How well do first-principles methods describe YIr2Si2 (I4/mmm)?

Lattice constant a: expt.: 4.048 Å (ThCr2Si2-type (low-temperature polymorph), 300 K, powder XRD) | calculated: DFT-PBEsol 4.037 Å; DFT (r2SCAN) 4.062 Å; DFT (LDA) 4.013 Å